Simulation summary

## hexagonal Sb₃Se₄ (space group P6₃/m)
HSEsol results
mean atomic volume: 26.7 Å³/atom

## rock-salt TiC (space group Fm-3m)
MS-B86bl results
mean atomic volume: 10.2 Å³/atom
experimental value: volume = 10.13 Å³/atom (diffraction)

## hexagonal Na₃Sc₃Ga₂N₆ (space group P-6), under biaxial strain of +1.6% in the (0001) plane
r2SCAN meta-GGA results
mean atomic volume: 13.7 Å³/atom

## rhombohedral Zr₂Mo₂CrC₅ (space group R3m), under uniaxial strain of +2% in the [0001] direction
SevenNet-l3i5 (machine-learned potential) results
mean atomic volume: 11.1 Å³/atom

## rhombohedral CdI₂ (space group R-3m)
HSE06+D3(BJ) results
mean atomic volume: 34.1 Å³/atom
experimental value: CdI2 (P3m1): volume = 35.47 Å³/atom (diffraction)

## monoclinic MnAu₃In (space group P2₁/m)
SevenNet-0 (machine-learned potential) results
mean atomic volume: 18.3 Å³/atom

## cubic K₂TaRuO₆ (space group Fm-3m)
DFT (PBEsol) results
remark: not the ground state; doubtful
mean atomic volume: 12.1 Å³/atom

## orthorhombic Cu₆Pd₂Sn₃Sb (space group Pmm2)
DFT (PBEsol) results
mean atomic volume: 17.0 Å³/atom